First-principles data

[PBE] trigonal calcium nitride fluoride in P3̄m1, No. 164: cell volume per atom = 16.0 Å3/atom
[LDA] orthorhombic GeSiSn₂ in Pmm2, No. 25, +1% equibiaxial strain in (001): cell volume per atom = 27.1 Å3/atom
[PBE] rock-salt MgSe in Fm-3m: cell volume per atom = 20.9 Å3/atom
[PET-OMAD-S (machine-learned potential)] tetragonal Br₂IRbSn in P4/mmm, No. 123: lowest Γ-point phonon frequency excluding acoustic modes (imaginary reported as negative) = -43.77 1/cm
[MEAM (force field)] Fe in I4/mmm, -1.5% biaxial strain in the (001) plane: cell volume per atom = 11.6 Å3/atom [lab value: unstrained Fe (Im-3m): volume = 11.64 Å³/atom (10 K, diffraction)]
[r2SCAN] rhombohedral sodium niobate in R3m, No. 160, +2.4% (0001) biaxial strain, out-of-plane dimension fixed: calculated band gap = 2.96 eV [lab value: unstrained NaNbO3 (Pbcm): band gap = 3.48 eV]
[rev-vdW-DF2] CuNi3O4 in Fmmm: net magnetization = 0.37 μ_B/atom
[SCAN] CaBi2SnO6 in R-3: calculated minimum direct band gap = 3.005 eV
[PBEsol] cubic CoTi in Pm3̄m, No. 221, -1.5% equibiaxial strain in (001): lowest Γ-point phonon frequency excluding acoustic modes (imaginary reported as negative) = 233.3 1/cm
[PBEsol] trigonal Be₂CdHgS₄ in P3m1, No. 156, uniaxial strain ∥ [0001]: +1.5%, transverse dimensions constant (remark: without LO-TO splitting): maximum zone-center phonon frequency (no LO-TO splitting) = 599 1/cm
[PW91] tetragonal nickel in I4/mmm, No. 139: net magnetization = 0.00 μ_B/atom [lab value: Ni (Fm-3m): saturation moment per atom = 0.606 μB (extrapolated to 0 K)]
[SevenNet-0 (machine-learned potential)] TiMo in Pm-3m: bulk elastic modulus = 193 GPa